DFT results

hexagonal tungsten disulfide in #194 by PBE+D3(BJ) -> harmonic mean of the directional hole effective masses 0.630 m₀; vs expt.: WS2 (single layer, P63/mmc): hole mass 0.4 m_e (monolayer, film, 110 K, ARPES)
AlInN2 in R3m by GGA-PBE -> harmonic mean of the directional hole effective masses 0.357 m₀
monoclinic GaAl3InSb5 in #8 by r²SCAN -> harmonic mean of the directional hole effective masses 0.159 m₀, mixing energy relative to GaAl4Sb5 and GaIn4Sb5 in the Imm2 structure 3.545 meV per atom
monoclinic HgMg5S4Se2 in #8 by GGA-PBE -> harmonic mean of the directional hole effective masses 0.575 m₀